DFT results

Within HSE06 hybrid DFT, Ni6TaSb (Cmmm, orthorhombic) is found to have an atomic volume of 12.2 A^3/atom.

Within r2SCAN meta-GGA, BeTe (F-43m, cubic) (-1% uniaxial deformation along [001]) is found to have an atomic volume of 22.6 A^3/atom.

Within vdW-DF3-opt2, C11b Ti2Pd is found to have an atomic volume of 15.8 A^3/atom. Measurements on Ti2Pd (I4/mmm) find a volume of 16.00 Å³/atom (diffraction).

Within PET-OMat-S (machine-learned potential), HgGa4Sb4Te (R3m, rhombohedral) (-1% uniaxial deformation along [11-20]) is found to have an atomic volume of 31.1 A^3/atom.

Within B3PW91, MgCd2PbSSe3 (Pm) is found to have an atomic volume of 29.4 A^3/atom.

GePb2Te3 (P-3m1, trigonal) (under an applied pressure of 4 GPa) was studied in r2SCAN meta-GGA, where its atomic volume equals 29.7 A^3/atom.

Sc3MnPb2 (P-3m1, trigonal) was studied in r2SCAN meta-GGA, where its atomic volume equals 22.4 A^3/atom.

Rb2K2SeS (Pmn2_1, orthorhombic) (under biaxial strain of +0.5% in the (010) plane) was studied in DFT (PBEsol), where its atomic volume equals 33.5 A^3/atom.

Zn4STe3 (R3m, rhombohedral) was studied in r2SCAN meta-GGA, where its atomic volume equals 26.3 A^3/atom.

In4P3As (P3m1, trigonal) (+1.6% uniaxial deformation along [0001]) was studied in r2SCAN meta-GGA, where its atomic volume equals 26.7 A^3/atom.

ZrSe2 (R-3m, rhombohedral) (under biaxial strain of -1.5% in the (0001) plane) was studied in HSE06+D3, where its atomic volume equals 26.1 A^3/atom.

Within r2SCAN meta-GGA, HfZr2Ti3N6 (C2/m) is found to have an atomic volume of 10.7 A^3/atom.

TiIr7 (Fm-3m, cubic) (under biaxial strain of +2% in the (001) plane) was studied in GFN1-xTB (tight binding), where its atomic volume equals 15.3 A^3/atom.

Mo2CrMn3 (R-3m, rhombohedral) was studied in MS-PBEl, where its atomic volume equals 12.3 A^3/atom.

Within HSE06 hybrid DFT, V2NAs (P6_3/mmc, hexagonal) is found to have an atomic volume of 11.4 A^3/atom.

Mg5S3Se2 (Cm, monoclinic) was studied in DFT (PBEsol), where its atomic volume equals 23.9 A^3/atom.